{"compound": "HfIn₃N₄", "space_group": "Pm3̄m", "system": "-0.8% equibiaxial strain in (110)", "method": "MACE-MPA-0 (machine-learned potential)", "remark": "without LO-TO splitting", "maximum zone-center phonon frequency (no LO-TO splitting) [cm^-1]": 420}
{"compound": "beryllium", "space_group": "P6₃/mmc", "system": "[0001]–[112̄0] shear strain: +5.4%", "experiment": "unstrained Be (P63/mmc): band gap = 0 eV (a metal, no gap)", "method": "MN12-SX", "theoretical E_gap [eV]": 0.00}